At the DFT-PBEsol level, ordered InSe0.5S0.5 (Pmn21) (remark: doubtful: it relaxed to a cell whose proportions differ from the given one's by over 8%) shows a heat of formation of -0.49 eV/atom.
At the PET-OMAD-S (machine-learned potential) level, AuInSn (F-43m) shows a volume of 24.0 A^3/atom.
According to MS2, NaScPb2O6 (R3) (ε_biax = +0.5% in the (10-10) plane) has a calculated band-gap energy of 1.11 eV.
At the HSE06+D3 level, H5NI2 (Imm2) shows a volume of 19.9 A^3/atom.
At the hybrid DFT (HSE06) level, Zn2STe (P3m1) shows a calculated band-gap energy of 1.31 eV. Experimentally, ZnS0.5Te0.5 (alloy) has a band gap of 2.36 eV.
At the MACE-MPA-0 (machine-learned potential) level, SrSnO3 (Pm-3m) (at 10 GPa) shows a volume of 13.1 A^3/atom. When SrSnO3 (Pnma) at ambient pressure is measured, the volume is 13.13 Å³/atom (diffraction).
According to MS-B86bl, Hf2NbGa (P4/mmm) has a volume of 18.9 A^3/atom.
At the r2SCAN50 level, ordered GeSe0.25Te0.75 (Cmmm) (remark: doubtful: the k-mesh, or the interpolation on it, may be too coarse) shows a calculated band-gap energy of 1.65 eV.
At the hybrid DFT (HSE06) level, ScRhPtPd (Pmmm) (remark: without LO-TO splitting) shows a highest phonon wavenumber at q = 0 (without LO–TO splitting) of 234 1/cm.
At the rSCAN level, AuAgIn (F-43m) shows an electronic density of states near the Fermi level (within about 0.2 eV) of 0.386 states/eV per atom and an average electron speed at the Fermi level of 11.37 10⁵ m/s.
At the MACE-MPA-0 (machine-learned potential) level, BaSr4Mg (P4/mmm) shows a volume of 50.0 A^3/atom.
At the DFT (r2SCAN) level, Ti4CoAg (P4/mmm) shows a heat of formation of -0.17 eV/atom.
At the DFT-PBEsol level, Mg4ZnCdS6 (C2/m) shows a density of 3.684 g/cc, a ⟨d_NN⟩ of 2.578 Å, an a of 19.05 Å, a b-axis length of 3.678 Å, a c-axis lattice parameter of 6.378 Å and a β angle of the conventional unit cell of 109.5 degrees.
At the r2SCAN+D3(BJ)-ATM level, Hf3S3Se2Te (P3m1) shows a calculated band-gap energy of 0.00 eV.
At the DFT-PBEsol level, MgLa2YN (P4/mmm) (constrained to the MgLa2InN lattice) shows an electronic density of states near the Fermi level (within about 0.2 eV) of 1.092 states/eV per atom.
At the TM level, delafossite PdCoO2 (R-3m) (at 7.5 GPa) shows an electronic density of states near the Fermi level (within about 0.2 eV) of 0.123 states/eV per atom.